Simulation summary

YScAl4 [F-43m] by GGA-PBEsol (remark: without LO-TO splitting) → highest phonon wavenumber at q = 0 (without LO–TO splitting) 432 cm-1
Y4AsP2Se [P2/m], +0.75% biaxial strain in the (001) plane by PET-OMat-S (machine-learned potential) → atomic volume 23.8 Å³ per atom
chalcopyrite CuAlS2 [I-42d], +3% biaxial strain in the (110) plane, other dimensions held by HISS → computed smallest direct gap 3.598 eV, energy difference ΔE with respect to the unstrained lattice 19.53 meV/atom, average in-plane stress (tensile positive) 5.255 GPa; vs experiment: unstrained CuAlS2 (I-42d): band gap = 3.6 eV (direct)
wurtz-stannite Cu2CdSiS4, at 10 GPa by HSE → atomic volume 17.5 Å³ per atom; vs experiment: Cu2CdSiS4 (Pmn21) at ambient pressure: volume = 19.24 Å³/atom (diffraction)
beta-Nb2C by r²SCAN → enthalpy of formation -0.61 eV/atom; vs experiment: Nb2C (Co2N type): formation enthalpy = -44.5 kcal/mol (298 K)
Pd3Al [P6_3/mmc] by SevenNet-0 (machine-learned potential) → lowest optical phonon frequency at Γ (imaginary shown as negative) -47.49 cm-1
TiV2S4Se2 [P-3m1] by rVV10 → electronic density of states near the Fermi level (within about 0.2 eV) 0.408 states/eV per atom, degree of spin polarisation around E_F 19.79 %, largest local magnetic moment (spin contribution) 0.904 μB
In5Ge [Cmmm] by MACE-MPA-0 (machine-learned potential) (remark: doubtful: it relaxed to a cell whose proportions differ from the given one's by over 8%) → VRH shear modulus G 4.00 GPa, VRH-averaged elastic modulus E 11.57 GPa, Poisson's ratio ν_H in the Hill approximation 0.447, longitudinal sound velocity v_l (polycrystalline) 2.457 km/s, polycrystalline transverse sound velocity 0.760 km/s, Debye temperature from elastic constants 87.14 K
Ag4S3O3 [P1] by TASK → computed band gap E_g 0.35 eV
AuCu4In [F-43m] by DFT-LDA → computed band gap E_g 0.00 eV
TaPd [P4/nmm], +3% biaxial strain in the (001) plane, other dimensions held by r²SCAN → lowest optical phonon frequency at Γ (imaginary shown as negative) 119.0 cm-1
CoSi [Immm], +3.38% shear strain between [010] and [001] by GGA-PBEsol (remark: without LO-TO splitting) → highest phonon wavenumber at q = 0 (without LO–TO splitting) 523 cm-1; vs experiment: unstrained CoSi (P213): highest zone-centre phonon = 420 cm⁻¹ (single crystal, infrared reflectivity)
ordered MgS0.25Te0.75 [Pmn2_1] by GGA-PBEsol → enthalpy of formation -0.96 eV/atom
GaAl2Ge [R3m] by rev-vdW-DF2 → atomic volume 19.3 Å³ per atom
NbSi4C5 [I-4] by PET-OMAD-S (machine-learned potential) → enthalpy of formation -0.01 eV/atom
CoPt2 [C2/m] by GGA-PBEsol → electronic density of states near the Fermi level (within about 0.4 eV) 1.153 states/eV per atom, degree of spin polarisation around E_F -34.19 %, maximum zone-centre vibrational frequency of the computational cell 232.1 cm-1, largest local magnetic moment (spin contribution) 1.953 μB